Calculated properties

At the HSE level, NaCu2VSe4 (P-42m) shows a calculated direct gap E$_g$^dir of 1.86 eV and a calculated E$_g$ (with SOC) of 1.63 eV.
At the HSE level, C$_4$H$_6$N$_4$O (P2$_1$/c, no. 14) shows a calculated direct gap E$_g$^dir of 4.69 eV and a calculated E$_g$ (with SOC) of 4.61 eV.
At the HSE level, SrAu$_2$As$_4$ (Fddd, no. 70) shows a calculated direct gap E$_g$^dir of 0.90 eV, a calculated E$_g$ (with SOC) of 0.24 eV and a calculated minimum direct band gap with spin-orbit coupling of 0.89 eV.
According to HSE, alpha-ZrW$_2$O$_8$ has a calculated direct gap E$_g$^dir of 5.27 eV and a calculated E$_g$ (with SOC) of 5.16 eV. In the lab, it shows an optical gap of 4.0 eV (at an unstated temperature) and a band gap of 4.0 eV.
According to r2SCAN+rVV10, NaYTeSe (R3m, no. 160) has a calculated direct gap E$_g$^dir of 2.58 eV and a calculated E$_g$ (with SOC) of 1.34 eV.
According to HSE, Sb3O7F (Cmmm) has a calculated direct gap E$_g$^dir of 1.82 eV, a calculated E$_g$ (with SOC) of 1.11 eV and a calculated minimum direct band gap with spin-orbit coupling of 1.82 eV.
At the HSE level, Cs$_2$TlTcCl$_6$ (Fm-3m, no. 225) shows a calculated direct gap E$_g$^dir of 2.03 eV.
According to HSE, Th$_2$Ta$_2$O$_9$ (C222$_1$, no. 20) has a calculated direct gap E$_g$^dir of 4.95 eV, a calculated E$_g$ (with SOC) of 4.81 eV and a calculated minimum direct band gap with spin-orbit coupling of 4.81 eV.
At the HSE level, Pr$_2$CoPtO$_6$ (P2$_1$/c, no. 14) (remark: 4f levels left out) shows a calculated direct gap E$_g$^dir of 3.42 eV and a calculated E$_g$ (with SOC) of 3.25 eV.
At the r2SCAN+rVV10 level, LiCuSn2Cl6 (R3) shows a calculated direct gap E$_g$^dir of 2.31 eV and a calculated E$_g$ (with SOC) of 2.20 eV.
According to HSE, Cu$_5$Zn$_4$Te$_3$O$_{18}$ (C2/c, no. 15) has a calculated direct gap E$_g$^dir of 2.83 eV and a calculated E$_g$ (with SOC) of 2.77 eV.
At the HSE level, CaGa$_2$O$_4$ (Pbcm, no. 57) shows a calculated direct gap E$_g$^dir of 4.27 eV and a calculated E$_g$ (with SOC) of 4.27 eV.